DFT results

tetragonal Mg5RhAg (P4/mmm) by r²SCAN -> density of states within about 0.2 eV of the Fermi level 0.392 states/eV per atom, shear modulus (Hill average) 25.27 GPa, Young's modulus (Hill average) 66.47 GPa, elastic constant C11 101.5 GPa, elastic constant C12 29.57 GPa, elastic constant C13 50.75 GPa
monoclinic CrPt5 (Pm), uniaxially strained by +1.2% along [010] by GGA-PBEsol -> magnetic moment 0.00 μB/atom
CuSbSeTe (R-3m) by rSCAN (remark: doubtful: it includes the strain energy of another functional's geometry) -> formation energy -0.11 eV/atom
TiMnPtTl (F-43m) by GGA-PBEsol (remark: doubtful) -> volume 16.1 Å³/atom
tetragonal TbYIn2Al4 (P4/mmm) by LDA+U -> calculated band gap 0.00 eV
rhombohedral In5GaAlN7 (R3m), -1.5% [0001] uniaxial strain, lateral dimensions fixed by HSE -> calculated band gap 1.79 eV
C16H6N4O4 (P21), at 4.5 GPa by PET-OMAD-S+D3(BJ) (machine-learned potential) -> lowest optical phonon at the zone centre (negative if imaginary) 39.31 cm⁻¹
layered LiCoO2 (R-3m) by GGA-PBEsol -> formation energy -1.59 eV/atom [experiment: formation enthalpy -679.6 kJ/mol (powder, 300 K)]
MgCdS2 (P4/mmm), at 6 GPa by SCAN -> calculated smallest direct gap 2.165 eV
trigonal BAl2N2As (P3m1) by HSE -> calculated smallest direct gap 1.370 eV, hole mass (harmonic mean over directions) 0.317 m_e
trigonal ordered Zn0.875Mg0.125Se0.875Te0.125 (P3m1) by r²SCAN -> calculated band gap 1.04 eV
MgSb4 (P21/c) by PET-MAD-S 1.6 (machine-learned potential) (remark: without LO-TO splitting) -> highest zone-center phonon 240 cm-1
tetragonal Ga2Al2NAs3 (P-4m2) by r²SCAN -> median energy of the optical transitions 4.873 eV
MgV2O5 (Cmcm), at 9 GPa by r²SCAN (remark: doubtful) -> hole mass (harmonic mean over directions) 4.633 m_e
monoclinic FeCo6Ga3 (P2_1/m) by GGA-PBEsol -> shortest distance from Ga to its first shell of neighbours 2.396 Å, longest distance from Ga to its first shell of neighbours 2.865 Å
FeCo2Zn (Fm-3m) by BEEF-vdW -> volume 11.7 Å³/atom